Calculated properties

crystal; space group; system; expt.; method; remark; result
ZnMoN2; P63/mmc, #194; -; -; r2SCAN; -; me* 0.53 m0
B2 CoFe; Pm-3m, #221; -1.2% biaxial strain in the (110) plane; unstrained CoFe (Pm-3m): volume = 11.66 Å³/atom (diffraction); r²SCAN-L; -; volume 11.2 A^3/atom
K2AuBr2Cl2; Cmmm, #65; -1% biaxial strain in the (001) plane; -; HSE06; -; "electronic density of states near the Fermi level (within about 0.2 eV) 0.410 states/eV per atom; E_strain 0.498 meV atom⁻¹; direction-averaged in-plane stress σip (positive for tension) -0.310 GPa"
yttrium platinum antimonide; F-43m, #216; -0.75% uniaxial strain along [111]; YPtSb (F-43m): hole mobility = 164 cm²/(V s) (polycrystal, 92.4% dense, 1.8e+19 carriers per cm³, 300 K, Hall mobility, van der Pauw Hall effect); PBEsol on HSE06 bands+SOC; -; "isotropically averaged electron mobility μe at room temperature 820.3 cm²/(V s); electron mobility parallel to the applied stress at room temperature 769.1 cm²/(V s); average electron mobility perpendicular to the stress at room temperature 845.9 cm²/(V s); μh (300 K, directional average) 2284 cm²/(V s); μh along the stress axis at room temperature 3276 cm²/(V s); 300 K mobility of holes averaged over directions perpendicular to the stress 1789 cm²/(V s)"
Ge3Si5; P-4m2; +2.4% biaxial strain in the (110) plane; -; PBEsol; -; volume 21.5 A^3/atom
HfZrMn4; F-43m; -; -; PBEsol; -; total magnetic moment per atom 0.45 Bohr magnetons per atom
VTi2SiC4; P3m1; -1.5% uniaxial strain along [11-20], other dimensions held; -; PBEsol; -; "electronic density of states near the Fermi level (within about 0.2 eV) 0.349 states/eV per atom; E_strain 2.601 meV atom⁻¹; uniaxial stress (tension positive) -4.790 GPa"
NbV3Ni4; I4mm; -; -; r2SCAN; -; "calculated density 7.999 g/cc; mean nearest-neighbor separation 2.463 Å; lattice parameter along the a axis 4.248 Å; c 11.06 Å; mean separation ⟨d⟩ between niobium and its 14 closest neighbors 2.741 Å; mean separation ⟨d⟩ between vanadium and its 14 closest neighbors 2.723 Å"
ordered Mg0.4Zn0.6S0.4Se0.6; R3m, #160; -; -; r²SCAN+rVV10; -; formation energy -1.14 eV/atom
CaNiGa6; P4/mmm, #123; -; -; PBEsol; -; formation energy -0.39 eV/atom
TiWVC3; P3m1, #156; +0.5% biaxial strain in the (10-10) plane; -; PBEsol; -; lowest q = 0 optical phonon frequency ν_opt (minus sign if imaginary) 115.0 cm^-1
NaScPb2O6; R3, #146; -; -; Hartree-Fock; -; calculated energy band gap 8.73 eV
NbPd4; I4/m, #87; -1.5% biaxial strain in the (001) plane; -; LDA; -; calculated energy band gap 0.00 eV
V4FeNi; P4/mmm, #123; -; -; PBEsol; -; lowest q = 0 optical phonon frequency ν_opt (minus sign if imaginary) 121.7 cm^-1
PtSeTe; P-3m1, #164; -0.75% uniaxial strain along [1-100]; -; rVV10; -; lowest q = 0 optical phonon frequency ν_opt (minus sign if imaginary) 33.83 cm^-1
Sc2CdGa; Fm-3m, #225; -; -; OFR2; -; calculated energy band gap 0.00 eV
half-Heusler MgCuSb; F-43m; -; volume = 19.55 Å³/atom (diffraction); LDA; -; volume 18.8 A^3/atom
AlSiO3; P-31m, #162; -; -; DD-PBE0+SOC; -; calculated energy band gap 8.39 eV
ordered Ba0.75Ca0.25; Cmmm, #65; -; -; PBEsol; -; volume 53.3 A^3/atom
Cd2Al; P-62m; -; -; HSE06; doubtful: differences from other cells or methods may come from unequal k-meshes, smearings or other settings; electronic density of states near the Fermi level (within about 0.2 eV) 0.256 states/eV per atom
FrRuF6; R-3, #148; -; -; r²SCAN+rVV10; -; highest spin moment of any atom 1.835 Bohr magnetons
RbAuS2; P4/mbm, #127; -; -; PBEsol; -; total (electronic + ionic) dielectric constant 9.1
Zn2Cd3In2S8; F222, #22; -; -; PET-OMAD-S (machine-learned potential); -; bulk modulus 49 GPa
ordered Hg0.5Zn0.5Te; I-42d, #122; at 4.5 GPa; -; N12; without LO-TO splitting; highest-frequency Γ mode without LO–TO splitting 211 cm^-1
Nb4B2SnP; P-6m2; -; -; r2SCAN; -; volume 15.3 A^3/atom
AuBiOSe; Cmme, #67; -; -; PBEsol; -; lowest q = 0 optical phonon frequency ν_opt (minus sign if imaginary) 19.02 cm^-1
AlB2-type CrB2; P6/mmm; +2.25% biaxial strain in the (11-20) plane, other dimensions held; -; MACE-MPA-0 (machine-learned potential); without LO-TO splitting; highest-frequency Γ mode without LO–TO splitting 881 cm^-1
face-centered cubic elemental ruthenium; -; -; Ru (P63/mmc): Debye temperature = 600 K (0 K); PET-OMAD-S (machine-learned potential); -; Debye characteristic temperature from elastic data 561.8 K
Fr2CaTe2; Ibam; -; -; PBEsol; -; "lowest q = 0 optical phonon frequency ν_opt (minus sign if imaginary) 26.26 cm^-1; ε∞ (isotropic average) 4.291; static refractive index n(0) averaged over directions 2.071"
ordered In0.75Al0.25N; R3m, #160; -; -; DD-r²SCANH+SOC; -; calculated energy band gap 1.27 eV
Mg2PtO4; Cmmm, #65; -; -; SevenNet-l3i5 (machine-learned potential); -; "GH 55.52 GPa; E_VRH 142.3 GPa; Hill-averaged Poisson ratio 0.282; polycrystalline longitudinal elastic wave velocity vl 5.351 km/s; aggregate shear-wave velocity VS 2.950 km/s; Debye characteristic temperature from elastic data 434.4 K"
LaTaAs; P4/nmm, #129; -; -; MS-PBEl; doubtful; electronic density of states near the Fermi level (within about 0.2 eV) 0.808 states/eV per atom